Kr (P6_3/mmc) was studied in vdW-DF3-opt1, where its calculated smallest direct gap equals 7.051 eV. When Kr (Fm-3m) is measured, the band gap is 11.59 eV.

GeSi3C3Sn (P3m1) (-3% uniaxial strain along [0001], other dimensions held) was studied in M06-SX, where its calculated band gap equals 0.00 eV.

Within r²SCAN, Bi2TaPO8 (P2/c) is found to have a mean electron mass of 0.81 m_e.

Within HSE06@PBE, rhombohedral double perovskite Ba2BiO6Ta (at 3 GPa) is found to have a calculated band gap of 3.59 eV. When Ba2BiO6Ta (R-3) is measured, the band gap is 3.2 eV (film, 40 nm, optical absorption).

Within PET-OMAD-S (machine-learned potential), Al3Au4La (P4/mmm) is found to have a bulk modulus of 99 GPa.

ReS4Ti (P-3m1) (at 2 GPa) was studied in rev-vdW-DF2, where its change in volume equals -4.646 %.

Within PET-OMat-S (machine-learned potential), Co3CrV4 (P4/mmm) (remark: without LO-TO splitting) is found to have a top optical phonon of 315 cm-1.

IrCo2PdGa4 (C2/m) (R-3m order) was studied in HSE, where its density of states within about 0.4 eV of the Fermi level equals 0.246 states/eV per atom, its spin polarisation near the Fermi level equals -2.34 % and its largest spin moment on one atom equals 1.643 μB.

Within TM, As2C2NbTa5 (Amm2) is found to have a calculated band gap of 0.00 eV.

Within M05, Al3As2B2P3 (R3m) is found to have a calculated smallest direct gap of 2.057 eV.

Within PET-OMat-S+D3(BJ) (machine-learned potential), BI3 (P6_3/m) (at 8 GPa) is found to have a bulk modulus of 47 GPa.

In4S3Se5 (Cm) (Cm chemical order, 52% hetero-pairs) was studied in r²SCAN (remark: doubtful: it includes the strain energy of another functional's geometry), where its energy relative to the Cm order with 44% unlike pairs equals -3.608 meV/atom.

Within PET-MAD-S 1.6 (machine-learned potential), B3GaN2P2 (Pm) is found to have a volume of 11.9 Å³/atom.

As4ReRh3 (Pm) (+1% equibiaxial strain in (001)) was studied in r²SCAN+SOC, where its calculated band gap equals 0.00 eV.

MgRh4TiZn2 (P4/mmm) (+3.6% shear, axes [100] and [001]) was studied in HSE, where its calculated band gap equals 0.00 eV.

monoclinic benzene (C6H6) (P2_1/c) was studied in rVV10, where its mean electron mass equals 1.41 m_e.

Within HSE06+D3, HS2V (R3m) (uniaxial [1-100] strain of +2%) is found to have a calculated smallest direct gap of 2.902 eV, a hole mass (harmonic mean over directions) of 1.258 m_e, an energy relative to the unstrained cell of 3.260 meV/atom and a uniaxial stress, positive in tension of 3.987 GPa.

A sheet of HfZrTi2Se8 (+1% uniaxial strain in its plane, at right angles to a shortest lattice vector) was studied in DFT-LDA (remark: doubtful), where its work function equals 5.63 eV.

HfW2TaC4 (C2/m) was studied in r²SCAN, where its energy of formation equals -0.42 eV/atom.

Mo5TaW2 (P4_2/mmc) was studied in EAM (force field), where its bulk modulus equals 279 GPa.

Pb2CoNbO6 (Fm-3m) was studied in rSCAN (remark: doubtful: the cells may be in different spin or electronic states, so their differences needn't come from the stated change), where its volume equals 12.0 Å³/atom.

Within r²SCAN+D3(BJ), PtTa2Te6 (C2/m) (at 2 GPa) is found to have a density of states within about 0.2 eV of the Fermi level of 0.393 states/eV per atom.

ScOI (Pmmn) was studied in rVV10, where its mean electron mass equals 1.38 m_e.

AlGa4NP4 (R3m) (-3% biaxial strain in the (0001) plane) was studied in DFT-LDA, where its calculated band gap equals 0.00 eV.